Calculated properties

orthorhombic Hf2NbIn [Cmmm] by MACE-MPA-0 (machine-learned potential) => atomic volume 21.1 Å^3/atom
tetragonal Ta3Cr [P4/mmm] by OFR2 => atomic volume 16.2 Å^3/atom
triclinic SiGe3N4O2 [P1] by GGA-PBEsol => atomic volume 12.8 Å^3/atom
Gd3ScO [Pm-3m], at 4.5 GPa by HISS (remark: not the ground state) => atomic volume 23.4 Å^3/atom
hexagonal Ti6InGa [P-6m2] by GGA-PBEsol => atomic volume 16.6 Å^3/atom
Ga4PAs3 [Pm] by r²SCAN => atomic volume 22.1 Å^3/atom
orthorhombic Si2SnGe [Fmm2] by MACE-MPA-0 (machine-learned potential) => atomic volume 26.0 Å^3/atom
HfTiPd2Cu2Al2 [P-4m2] by PET-MAD-S 1.6 (machine-learned potential) => atomic volume 14.9 Å^3/atom
hexagonal K2NaBi [P6_3/mmc] by r²SCAN => atomic volume 39.6 Å^3/atom
rhombohedral Li2MgZnH6 [R3], at 3 GPa by N12 => atomic volume 8.1 Å^3/atom
tetragonal CsLiS [P4/nmm] by PET-OMAD-S (machine-learned potential) => atomic volume 25.0 Å^3/atom
hexagonal La2Ni2GaAs [P-6m2] by HSEsol => atomic volume 20.4 Å^3/atom
monoclinic CsTaOBr2Cl2 [C2] by r2SCAN+D3(BJ)-ATM => atomic volume 27.6 Å^3/atom
tetragonal HfZr3Pt2 [P4mm] by PET-OMAD-S (machine-learned potential) => atomic volume 19.1 Å^3/atom
orthorhombic VW2MoSi8 [Pmmm] by r²SCAN => atomic volume 13.2 Å^3/atom
tetragonal Sr2STe [P4/mmm] by SG4 => atomic volume 31.7 Å^3/atom
tetragonal CdCoSnSe4 [I-4] by GGA-PBEsol (remark: not the ground state) => atomic volume 26.0 Å^3/atom
rhombohedral SnSe2 [R-3m] by rVV10 => atomic volume 27.6 Å^3/atom; vs measured: SnSe2 (P-3m1): volume = 25.73 Å³/atom (diffraction)
orthorhombic STe2 [Fmmm] by HSE06+D3(BJ) => atomic volume 27.8 Å^3/atom
rhombohedral CdHfN2 [R-3m] by DFT-LDA => atomic volume 12.1 Å^3/atom
orthorhombic HfVWSi6 [Fmm2] by DFT-LDA => atomic volume 13.7 Å^3/atom
cubic Cs2Te [Fm-3m] by HSE => atomic volume 60.0 Å^3/atom
rhombohedral Cd2SeTe [R-3m] by DFT-LDA => atomic volume 24.2 Å^3/atom
GaAl2N3 [P3m1] by r²SCAN => atomic volume 10.7 Å^3/atom
Pd2AgZn [Fm-3m], at 4 GPa by BEEF-vdW => atomic volume 15.5 Å^3/atom
cubic SrPbAlNbO6 [F-43m] by DFT-LDA => atomic volume 11.5 Å^3/atom
tetragonal ScRhCu2 [P4/mmm] by MS-B86bl => atomic volume 14.1 Å^3/atom
orthorhombic TaNb2AsBi2 [Imm2] by PET-OMAD-S (machine-learned potential) => atomic volume 20.7 Å^3/atom
trigonal Pd3AuSn2 [P-3m1] by PET-OMat-S (machine-learned potential) => atomic volume 17.8 Å^3/atom
monoclinic Na2ThPbSeS3 [Pm] by r2SCAN+SOC => atomic volume 25.8 Å^3/atom
orthorhombic Ag2Pd2Al3 [Imm2] by r²SCAN => atomic volume 15.4 Å^3/atom
monoclinic Ca2CoNi2 [C2/m] by GGA-PBEsol (remark: not the ground state) => atomic volume 17.3 Å^3/atom